Formula; Symmetry; Case; Theory; Remark; Result; observed
orthorhombic PbHg2ZnTe4; #25; -; MACE-MPA-0 (machine-learned potential); -; mean atomic volume 38.0 Å³ per atom; -
β-La; -; -; revTPSS; -; elastic constant C44 22.08 GPa; C44 18 GPa (fcc)
Au2SO4; -; atomically thin sheet; HSE03; -; calculated Eg^dir 3.286 eV; -
wurtzite InP; #186; -; DFT-LDA; -; orientationally averaged effective hole mass (harmonic average) 0.145 m₀; InP (P63mc): hole mass 0.25 m_e (nanostructure, in the basal plane, magneto-photoluminescence up to 29 T)
monoclinic HfTiO4; #7; +1.5% [001] uniaxial strain, lateral dimensions fixed; DFT (PBEsol); -; calculated Eg 3.05 eV; HfTiO4 (orthorhombic, Pbcn): optical gap 3.42 eV (film, annealed, indirect allowed transition, XPS Hf:Ti 0.38:0.62, optical absorption)
MoP; P-6m2; -; DFT-LDA; -; "DOS within ~0.2 eV of EF 0.403 states/eV per atom; mean magnitude of the group velocity on the Fermi surface 6.090 10⁵ m/s"; -
rhombohedral LaGaSc2O6; #146; at the lattice parameters of LaGaAl2O6; DFT (PBE); -; B0 264 GPa; -
monoclinic Ga7AlP3As5; #8; ε_[001] = -1.5%, uniaxial; GFN1-xTB (tight binding); -; mean atomic volume 22.9 Å³ per atom; -
Pb3Sn2Se2Te3; I4mm; -; DFT (PBEsol); doubtful: the gap is so narrow that the bands may be inverted; orientationally averaged effective hole mass (harmonic average) 0.144 m₀; -
rhombohedral VFeO3; #146; -; DFT (PBEsol); -; calculated Eg 0.00 eV; -
rhombohedral perovskite CsGeCl3; -; ε_[1-100] = +1.5%, uniaxial; DFT (PBE); doubtful; "ε∞ (isotropic average) 3.648; n∞ (orientational average) 1.910"; -
rhombohedral NiO; #166; -; revPBE; doubtful; orientationally averaged effective hole mass (harmonic average) 1.087 m₀; NiO (rocksalt, Fm-3m): hole mass 6 m_e
MgCdSnGeO6; R3; -1.5% biaxial strain in the (0001) plane; DFT (PBEsol); -; "orientationally averaged effective hole mass (harmonic average) 1.756 m₀; E_strained − E_unstrained 6.022 meV/atom; ⟨σ∥⟩ (tension positive) -5.731 GPa"; -
monoclinic MgZnSe2; #8; -; DFT (PBEsol); -; ΔEf -0.93 eV/atom; -
orthorhombic PdNiSi2; #31; +1% biaxial strain parallel to (010); PET-MAD-S 1.6 (machine-learned potential); -; mean atomic volume 13.6 Å³ per atom; -
monoclinic Sc4AlGaN6; #12; -; DFT (PBEsol); -; "lattice parameter along the a axis 5.407 Å; cell length b 9.171 Å; cell parameter along the c axis 5.406 Å; crystal density 4.770 g/cm³; avg. NN distance rNN 2.135 Å; interaxial angle β in the conventional cell 110.5 degrees"; -
SnAsSe; -; atomically thin sheet; HSE06@PBE; -; E_vac − E_CBM 3.82 eV; -
monoclinic Li2ScBiS4; #12; -; DFT-LDA; -; orientationally averaged effective hole mass (harmonic average) 0.658 m₀; -
orthorhombic WCr3O8; #65; -; r2SCAN meta-GGA; -; "DOS within ~0.4 eV of EF 0.184 states/eV per atom; spin polarization near EF 98.50 %; largest single-site spin moment (m_max) 2.636 μB"; -
trigonal GaAlP2; #156; -; PET-MAD-S 1.6+D3(BJ) (machine-learned potential); -; "elastic constant C44 40.58 GPa; polycrystalline Poisson's ratio ν (Hill average) 0.252; Vickers hardness predicted by an empirical model 7.463 GPa; longitudinal sound speed in the polycrystalline material 6.754 km/s; speed of sound (shear waves, polycrystal) 3.888 km/s; Debye temperature from elastic constants 472.4 K"; -
tetragonal Pb3SnHf2O9; #123; -; RPBE; -; calculated Eg^dir 2.590 eV; -
La2PdO4; I4/mmm; on the lattice of La2CuO4; DFT-LDA; -; DOS within ~0.2 eV of EF 0.213 states/eV per atom; -
orthorhombic ZrTi9Ge6; #38; +1.6% biaxial strain parallel to (010); PET-OMat-S (machine-learned potential); -; mean atomic volume 16.9 Å³ per atom; -
WMoS4; -; sheet, +1.5% uniaxial strain along a shortest lattice vector, other dimensions held; SCAN; -; calculated Eg^dir 1.698 eV; -
orthorhombic Hf4CN2; #67; under 2.5 GPa pressure; r2SCAN meta-GGA; -; DOS within ~0.4 eV of EF 0.451 states/eV per atom; -
tetragonal TiTaO4; #115; -; r2SCAN meta-GGA; -; "DOS within ~0.2 eV of EF 0.391 states/eV per atom; spin polarization near EF 79.03 %; largest single-site spin moment (m_max) 0.615 μB"; -
orthorhombic MnFeNi2; #47; -; DFT (PBE); -; "DOS within ~0.4 eV of EF 0.823 states/eV per atom; largest single-site spin moment (m_max) 3.433 μB"; -
NiIn2SnO6; P-6m2; +3.6% biaxial strain in the (0001) plane; PET-OMat-S (machine-learned potential); -; "E_strained − E_unstrained 24.62 meV/atom; ⟨σ∥⟩ (tension positive) 7.968 GPa"; -
Sc3GaO6; R3; +3% biaxial strain in the (11-20) plane, other dimensions held; revTPSS; -; electron effective mass m* 1.61 m₀; -
Mo; I4/mmm; -; DFT (PBE); -; "crystal density 9.894 g/cm³; avg. NN distance rNN 2.639 Å; lattice parameter along the a axis 2.639 Å; cell parameter along the c axis 4.626 Å; average nearest-neighbor distance at the 12-coordinate Mo site 2.861 Å"; Mo (bcc, Im-3m): density 10.2 g/cm³ (298 K)
GaAlN2; P3m1; +1% biaxial strain in the (0001) plane; r2SCAN meta-GGA; -; electron effective mass m* 0.24 m₀; -
orthorhombic TaTi2PtSi4; #47; -; DFT (PBE); -; ΔEf -0.42 eV/atom; -